DFT results

formula & symmetry & theory & remark & heat of formation [eV/atom] & observed \\
\hline
beta′-MoO3 & P21/c & DFT (LDA) & doubtful: it includes the strain energy of another functional's geometry & -2.1 & MoO3 (Pnma): formation enthalpy -744.5 kJ/mol (powder, combustion calorimetry) \\